Calculated properties

We ran HSE on the (1 0 0) facet of In2GaPSb2 in I-4m2, no. 119 (6.6 Å film) and found that its calculated direct gap E_g,dir is 0.992 eV. We ran r²SCAN on BaScAuTe3 in P21/m, no. 11 and found that its calculated direct gap E_g,dir is 0.482 eV. We ran HSE12 on Al5NP3As in Imm2 and found that its calculated direct gap E_g,dir is 2.141 eV. We ran HSE on the (0 1 0) facet of HgZn2Te3 in Cc, no. 9 (13.2 Å film) and found that its calculated direct gap E_g,dir is 1.854 eV. We ran GGA-PBEsol on the (0 1 0) facet of In2TiF6 in C2/m, no. 12 (15.0 Å film) and found that its calculated direct gap E_g,dir is 1.555 eV. When the (1 0 0) facet of TiGeO4 in I-4m2, no. 119 (5.6 Å film) is calculated with HSE, the calculated direct gap E_g,dir is 4.171 eV. We ran HISS+SOC on In2Al3P3As2 in Cm, no. 8 and found that its calculated direct gap E_g,dir is 2.595 eV. When the (1 0 0) facet of TaAsO5 in P4/n, no. 85 (6.6 Å film) is calculated with HSE, the calculated direct gap E_g,dir is 4.645 eV. We ran r²SCAN on the (1 1 0) facet of wolframite-type MgMoO4 (10.9 Å film) and found that its calculated direct gap E_g,dir is 3.150 eV. Measurements on MgMoO4 (C2/m) find an optical gap of 4.97 eV (the energy at which the edge's Urbach tails converge, from 100 to 500 K, by optical absorption, on a single crystal). We ran GGA-PBEsol on the (10-10) surface of Sc2S3 in R-3c (7.4 Å film) and found that its calculated direct gap E_g,dir is 1.721 eV. When bulk Sc2S3 (Fddd) is measured, the band gap is 2.8 eV. We ran HSE06+D3 on an ultrathin sheet of ZrSn2S2Se4 in Cm, no. 8 (1 layer) and found that its calculated direct gap E_g,dir is 1.732 eV. When the (1 0 0) facet of avogadrite (KBF4) (4.3 Å film) is calculated with HSE, the calculated direct gap E_g,dir is 9.526 eV. We ran LDA on the (1 0 0) facet of In4GaP4As in Imm2, no. 44 (8.2 Å film) and found that its calculated direct gap E_g,dir is 0.993 eV. We ran HISS on lisiguangite (CuPtBiS3) and found that its calculated direct gap E_g,dir is 1.837 eV. When the (11-20) facet of Ba2AuN in R3m, no. 160 (4.0 Å film) is calculated with HISS, the calculated direct gap E_g,dir is 1.934 eV. We ran rev-vdW-DF2 on the (001) surface of Mg3WO6 in P21/c (11.3 Å film) and found that its calculated direct gap E_g,dir is 3.069 eV.